formula & symmetry & system & functional & result & measured \\
\hline
orthorhombic Ho$_{2}$ScRu$_{2}$Si$_{3}$ & Cmcm & - & r²SCAN & shear modulus G 71 GPa; elastic modulus (E) 179 GPa & - \\
tetragonal LaMgGe(111) surface & P4/nmm & - & r²SCAN & surface energy per unit area 0.8 J m⁻² & - \\
3R-CuGaO$_{2}$ & - & - & HSE06 & calculated direct gap E$_{g}$^dir 3.82 eV; calculated fundamental gap including spin–orbit effects 2.45 eV & band gap = 2.55 eV (powder, optical absorption); CuGaO2 (Pna21): optical gap = 1.47 eV (at an unstated temperature, by diffuse reflectance, on a powder) \\
V3Ni9Cu2 & Cmmm & - & r²SCAN & E$_{form}$ -0.1 eV atom⁻¹ & - \\
tetragonal CsSn$_{2}$Br$_{5}$(103) surface & I4/mcm & - & r2SCAN+rVV10 & surface energy per unit area 0.2 J m⁻² & - \\
Zr3PS4 & C2/m & - & r²SCAN & theoretical density 3.97 g cm⁻³; E$_{compound}$ − E$_{competing}$ phases 54 meV/atom; cohesive energy (E$_{coh}$) 5.71 eV atom⁻¹; density of states at the Fermi level 0.24 per eV per atom & - \\
orthorhombic Ni$_{23}$Ge$_{6}$Se$_{4}$ & Amm2 & - & r2SCAN+rVV10 & net magnetization 0.0 μ_B/atom & - \\
orthorhombic Cu$_{2}$MgSiS$_{4}$ & Pmn2$_{1}$ & - & HSE06 & calculated direct gap E$_{g}$^dir 3.07 eV & optical gap = 3.2 eV (at an unstated temperature, by diffuse reflectance) \\
LuAu3O6 & P-3m1 & - & r²SCAN & theoretical density 9.99 g cm⁻³; E$_{compound}$ − E$_{competing}$ phases 44 meV/atom; cohesive energy (E$_{coh}$) 4.21 eV atom⁻¹ & - \\
orthorhombic SrCo$_{2}$Ga$_{5}$ & Immm & - & r²SCAN & E$_{form}$ -0.3 eV atom⁻¹ & - \\
rhombohedral Lu$_{7}$Zr$_{8}$N$_{16}$(0001) surface & R$\bar{3}$m & - & r²SCAN & WF 6.4 eV & - \\
NiV2O6 & C2/c & - & r2SCAN+U+rVV10 & calculated direct gap E$_{g}$^dir 2.89 eV & - \\
tetragonal Ti$_{4}$VC$_{5}$ & I4/m & - & r²SCAN & theoretical density 5.10 g cm⁻³; E$_{compound}$ − E$_{competing}$ phases 12 meV/atom; cohesive energy (E$_{coh}$) 7.03 eV atom⁻¹; density of states at the Fermi level 0.26 per eV per atom & - \\
tetragonal AgAlGeS$_{4}$(100) surface & I$\bar{4}$ & slab: large & the study of adsorption in HSE06+D4 (starting from r2SCAN's structures) & E$_{ads}$ of CO (HSE06+D4) -0.48 eV & - \\
Mg2SnTe3 & P63/mmc & - & HSE06 with spin-orbit coupling & calculated band gap E$_{g}$ 0.4 eV & - \\
tetragonal Ba$_{2}$HfTaO$_{6}$ & P4/mmm & neutral O vacancy defect & r²SCAN & vacancy-induced change in total magnetic moment 1.39 μB & - \\
monoclinic LaCuOI$_{2}$ & P2$_{1}$/m & - & r²SCAN & E$_{form}$ -1.9 eV atom⁻¹ & - \\
orthorhombic Ni$_{3}$Pt$_{6}$InSn$_{2}$Sb$_{6}$ & Cmcm & - & r²SCAN & E$_{form}$ -0.5 eV atom⁻¹ & - \\
tetragonal CaEr$_{3}$Co$_{7}$Si$_{7}$ & P4/nmm & - & r²SCAN & theoretical density 7.11 g cm⁻³; E$_{compound}$ − E$_{competing}$ phases 1 meV/atom; density of states at the Fermi level 0.40 per eV per atom & - \\
triclinic Cs$_{8}$As$_{2}$Se$_{9}$ & P$\bar{1}$ & - & HSE06+D3 & calculated direct gap E$_{g}$^dir 2.23 eV; calculated fundamental gap including spin–orbit effects 2.19 eV; theoretical density 4.55 g cm⁻³; E$_{compound}$ − E$_{competing}$ phases 35 meV/atom & - \\
orthorhombic MoSi$_{2}$(100) surface & Pnma & - & r²SCAN & WF 5.0 eV & MoSi2 (I4/mmm): work function = 4.73 eV \\
tetragonal Cs$_{2}$Ba$_{3}$Mn$_{2}$Mo$_{3}$O$_{20}$ & I$\bar{4}$ & - & r²SCAN & cell volume per atom 18 Å³/atom & - \\
tetragonal Hf$_{2}$NbSi$_{2}$(211) surface & P4/mbm & - & r²SCAN & surface energy per unit area 2.3 J m⁻² & - \\
FeSb8(BF4)7F36 & Cm & (11-1) surface & r2SCAN+rVV10 & surface energy per unit area 0.1 J m⁻² & - \\
monoclinic KAgSc$_{2}$V$_{4}$O$_{14}$ & P2$_{1}$ & - & HSE06 & net magnetization 0.0 μ_B/atom & - \\
rhombohedral ZnMn(BO$_{3}$)$_{2}$ & R$\bar{3}$ & - & r2SCAN+rVV10 & max. atomic moment 2.52 μB; net magnetization 0.00 T; E(lowest non-FM order) − E(FM) -1 meV per magnetic atom & - \\
monoclinic Ag$_{8}$Cd$_{3}$MnSn$_{4}$Te$_{12}$S$_{4}$ & Pm & - & r2SCAN+rVV10 & cell volume per atom 30 Å³/atom & - \\
SnO & P4/ncc & - & HSE06+D3 & cell volume per atom 19 Å³/atom & SnO (P4/nmm): volume = 17.48 Å³/atom (diffraction) \\
tetragonal MnSi$_{2}$(100) surface & P4/mmm & - & r²SCAN & WF 4.2 eV & - \\
alpha-PbO2-type SnO2 & Pbcn & neutral O vacancy, O-rich & r²SCAN & formation energy E$_{f}$ 4.4 eV & - \\
rhombohedral In$_{3}$SbO$_{6}$ & R$\bar{3}$ & - & HSE06 & calculated band gap E$_{g}$ 3.5 eV & - \\
monoclinic TiGe$_{3}$Si$_{8}$N$_{16}$ & Pm & - & the study of doping limits (r2SCAN, against HSE06's band edges) & upper limit of the Fermi level under n-type doping, measured down from the CBM -0.52 eV & - \\